DFT results

We ran PET-MAD-S 1.6 (machine-learned potential) on Zn2SeTe [P3m1] and found that its Voigt–Reuss–Hill shear modulus is 26.05 GPa, its Young's modulus (Voigt–Reuss–Hill average) is 67.10 GPa, its elastic constant C$_{11}$ is 88.71 GPa, its elastic constant C$_{12}$ is 36.87 GPa, its elastic constant C$_{13}$ is 29.26 GPa and its elastic constant C$_{33}$ is 107.2 GPa. When MgZnO$_2$ [P3m1] is calculated with SevenNet-0 (machine-learned potential), the mean atomic volume is 12.3 Å³ per atom. We ran rigid-ion Morse (force field) on GeSi$_2$O$_6$ [C222] (uniaxially strained by +3% along [001]) and found that its elastic strain energy is 3.774 meV atom⁻¹ and its uniaxial stress (tension positive) is 2.833 GPa. We ran PBE on SrTiO$_3$ [Amm2] (pressurized to 6 GPa) and found that its mean atomic volume is 11.9 Å³ per atom. In experiments on SrTiO3 (Pm-3m) at ambient pressure, the volume is 11.91 Å³/atom (diffraction). We ran PBEsol on TaSi2 [Cmcm] and found that its theoretical E$_g$ is 0.00 eV. Experimentally, TaSi2 (P6222) has a band gap of 0 eV (a metal, no gap). We ran PBE+U on WTiO$_4$ [P-6m2] (remark: doubtful) and found that its density of states within about 0.2 eV of the Fermi energy is 0.134 states/eV per atom. We ran HSE06 on Li$_2$GaInO$_4$ [C2/m] and found that its theoretical E$_g$ is 4.51 eV. When TiPt$_3$S$_6$Se$_2$ [P3m1] ((0001) plane strained biaxially by +2.4%, remaining dimensions unchanged) is calculated with vdW-DF (remark: doubtful), the density of states within about 0.4 eV of the Fermi energy is 0.225 states/eV per atom. When SnGe [Pmma] is calculated with r2SCAN, the mean atomic volume is 28.8 Å³ per atom. We ran PET-OMat-S (machine-learned potential) on B11 ZrAg [P4/nmm] and found that its E$_{form}$ is -0.14 eV/atom. When Cd$_2$Sb$_2$O$_7$ [Fd-3m] (uniaxial strain ∥ [001]: +3%, transverse dimensions constant) is calculated with PBEsol (remark: doubtful: the differences between the cells may be largely numerical noise or rounding), the electron band mass is 0.16 m0. When Hf$_2$Ta$_2$NbC$_5$ [R-3m] is calculated with PBEsol, the lattice parameter a is 3.186 Å, the length of lattice vector c is 39.02 Å, the crystallographic density D$_x$ is 12.66 g cm⁻³, the average distance from each atom to its closest neighbor is 2.242 Å, the shortest Hf–X distance (X in the first shell) is 2.274 Å and the d$_{max}$ from Hf to its first coordination shell is 2.296 Å. When InGaS3 [R32] is calculated with MACE-MPA-0 (machine-learned potential), the mean atomic volume is 20.7 Å³ per atom. When WRu [P-6m2] is calculated with SevenNet-0 (machine-learned potential) (remark: without LO-TO splitting), the top zone-centre optical mode is 174 cm^-1. We ran PBE on MgZnSe$_2$ [P3m1] (uniaxially strained by +1.5% along [11-20]) (remark: without LO-TO splitting) and found that its top zone-centre optical mode is 281 cm^-1. We ran r2SCAN on a sheet of PbSe (-1.2% in-plane biaxial strain) and found that its E$_{vac}$ − E$_{CBM}$ is 2.84 eV. When SrCaRu$_2$O$_6$ [P4/mmm] is calculated with r2SCAN (remark: doubtful), the density of states within about 0.2 eV of the Fermi energy is 0.219 states/eV per atom and the largest atomic spin magnetic moment is 1.109 μ_B. When KLiBi2O6 [R32] (-2% uniaxial strain along [1-100]) is calculated with LDA (remark: doubtful: the gap is so narrow that the bands may be crossed or inverted), the theoretical smallest direct gap is 0.143 eV. When MgZn3O4 [P3m1] (+0.8% uniaxial strain along [1-100]) is calculated with LDA, the lattice parameter a is 3.230 Å, the length of lattice vector c is 10.22 Å, the crystallographic density D$_x$ is 5.145 g cm⁻³, the average distance from each atom to its closest neighbor is 1.952 Å, the shortest O–X distance (X in the first shell) is 1.942 Å and the d$_{max}$ from O to its first coordination shell is 1.964 Å. We ran PET-OMAD-S (machine-learned potential) on Ta2Nb2VN5 [Imm2] and found that its mean atomic volume is 10.2 Å³ per atom. When ZrTiSi$_2$ [Pmn2$_1$] (uniaxially strained by +1.5% along [100]) is calculated with PBE, the lattice parameter a is 3.783 Å, the b is 6.727 Å, the length of lattice vector c is 5.173 Å, the crystallographic density D$_x$ is 4.926 g cm⁻³, the average distance from each atom to its closest neighbor is 2.557 Å and the shortest Ti–X distance (X in the first shell) is 2.602 Å. We ran PBE on LaYRu$_4$Sb$_4$ [C2/m] and found that its mean atomic volume is 21.8 Å³ per atom. When GaS [I4/mcm] is calculated with rSCAN (remark: doubtful: it includes the strain energy of another functional's geometry), the E$_{form}$ is -0.54 eV/atom. Experimentally, GaS (hexagonal, P63/mmc) has a formation enthalpy of -209.2 kJ/mol (298 K). When C11b TaNi$_2$ (+0.75% (100) biaxial strain) is calculated with PW91, the density of states within about 0.2 eV of the Fermi energy is 0.461 states/eV per atom and the ⟨v$_F$⟩ is 4.040 10⁵ m/s. When CsI$_3$ [I4/mmm] is calculated with PBE+D3(BJ) (remark: doubtful), the density of states within about 0.2 eV of the Fermi energy is 1.175 states/eV per atom. When 15R-ZnS [R3m] (+3.38% shear, axes [1-100] and [0001]) is calculated with PBEsol, the direction-averaged hole mass m$_h$ (harmonic mean) is 0.419 m0, the elastic strain energy is 2.035 meV atom⁻¹ and the shear stress σ$_s$ is 0.999 GPa. As measured, unstrained ZnS (phase not stated) has a hole mass of 0.59 m_e. We ran r2SCAN on Na$_2$NiInF$_7$ [Imma] and found that its largest atomic spin magnetic moment is 1.750 μ_B. When Li$_2$SbBiO$_6$ [R3] is calculated with PET-OMAD-S+D3(BJ) (machine-learned potential), the elastic constant C$_{44}$ is 14.09 GPa, the polycrystalline Poisson's ratio ν (Hill average) is 0.325, the longitudinal wave speed c$_L$ in a polycrystal is 4.340 km s⁻¹, the polycrystalline transverse sound velocity is 2.211 km s⁻¹ and the Debye temperature Θ$_D$ from the average sound velocity is 327.4 K. We ran HSE06 on Cu$_2$InAlO$_4$ [P-3m1] and found that its theoretical E$_g$ is 2.16 eV. When Ta$_3$Nb$_3$Ge$_2$ [R32] (uniaxially strained by -1.5% along [0001]) is calculated with PBE, the density of states within about 0.2 eV of the Fermi energy is 1.194 states/eV per atom. When Ba$_3$SrMo$_4$O$_{16}$ [P1] (-0.75% (010) biaxial strain) is calculated with r2SCAN, the theoretical E$_g$ is 4.42 eV. When TiHfCN [P4/mmm] is calculated with PBEsol, the lowest zone-center optical phonon frequency (negative if imaginary) is 224.0 cm^-1.